Computed values

MgP (I4/mmm, tetragonal) was studied in B1WC, where its volume per atom equals 24 Å³/atom.
GeSi10C (P3m1) was studied in GFN1-xTB (tight binding), where its volume per atom equals 20 Å³/atom.
K2NiF4-type dicalcium silicate (under biaxial strain of +3% in the (100) plane) was studied in HSE06, where its volume per atom equals 11 Å³/atom. Measurements on unstrained Ca2SiO4 (P21/c) find a volume of 12.24 Å³/atom (diffraction).
Mg₂PdO₄ (Cmmm, orthorhombic) was studied in LDA, where its volume per atom equals 10 Å³/atom.
MgCdS₂ (R3̄m, rhombohedral) was studied in LDA, where its volume per atom equals 23 Å³/atom.
Within PBEsol, CaGeTe₂ (P4/mmm, tetragonal) is found to have a volume per atom of 29 Å³/atom.
Within PBEsol, Na₂CdSnS₄ (I4̄, tetragonal) is found to have a volume per atom of 26 Å³/atom.
Within PBEsol, PdSnF₆ (R3̄, rhombohedral) (remark: doubtful: two programs disagree under PBEsol) is found to have a volume per atom of 16 Å³/atom.